DFT results

Within DFT-PBE, TiCsOSe [Pmm2] is found to have an average DOS within approximately ±0.2 eV of the Fermi level of 0.461 states/eV per atom, a ⟨vF⟩ of 1.804 10⁵ m/s, a near-EF spin polarization of 90.45 % and a largest local magnetic moment (spin contribution) of 0.767 Bohr magnetons. NbVCN [P3m1] was studied in PET-OMat-S (machine-learned potential), where its elastic constant C44 equals 91.88 GPa, its Hill-averaged Poisson ratio equals 0.306, its polycrystalline longitudinal elastic wave velocity vl equals 8.110 km/s, its polycrystalline shear wave velocity equals 4.284 km/s and its Debye temperature derived from elastic moduli equals 661.5 K. Within PET-OMat-S (machine-learned potential), In3AlAs3Bi [Amm2] is found to have a VRH shear modulus G of 21.56 GPa, a Hill-averaged Young's modulus of 55.71 GPa, a Hill-averaged Poisson ratio of 0.292, a polycrystalline longitudinal elastic wave velocity vl of 3.652 km/s, a polycrystalline shear wave velocity of 1.981 km/s and a Debye temperature derived from elastic moduli of 210.8 K. ordered Cd0.375Zn0.625S [P3m1] (+3% strain along [1-100], no Poisson relaxation) was studied in DFT-PBEsol, where its calculated minimum direct band gap equals 1.157 eV. Cu2LiNaSe2 [P4mm] (ε_[001] = +1.5%, uniaxial) was studied in MACE-MPA-0 (machine-learned potential), where its cell volume per atom equals 19 A^3/atom. Experimentally, C (cubic, Fd-3m) has a bulk modulus of 442 GPa (298 K). Within DFT (LDA), 3R graphite (C) (initial structure: C2/m) is found to have an incompressibility of 173 GPa. When AlGa2N3 (alloy, P63mc) is measured, the band gap is 4.09 eV (film, photoluminescence peak). AlGa2N3 [P3m1] was studied in DFT (r2SCAN), where its calculated energy band gap equals 2.8 eV. Within DFT-PBE, AlGaO3 [Cm] ((001) plane strained biaxially by +1%) is found to have a maximum first-shell O–neighbour separation r_max of 2.126 angstrom and an ε⊥ (normal to the (001) plane) of -0.520 %. Pt2HfSi [P21/m] was studied in DFT-PBEsol, where its cell volume per atom equals 17 A^3/atom. Within hybrid DFT (HSE06), a sheet of LiBr is found to have a calculated energy band gap of 6.5 eV. Within PBE+D3(BJ), In4Te2SeS [P3m1] (ε_[11-20] = -0.5%, uniaxial) is found to have a mean strain normal to the load axis of 0.148 %. GeBi2S2Te2 [I-4m2] was studied in MACE-MPA-0 (machine-learned potential), where its cell volume per atom equals 29 A^3/atom.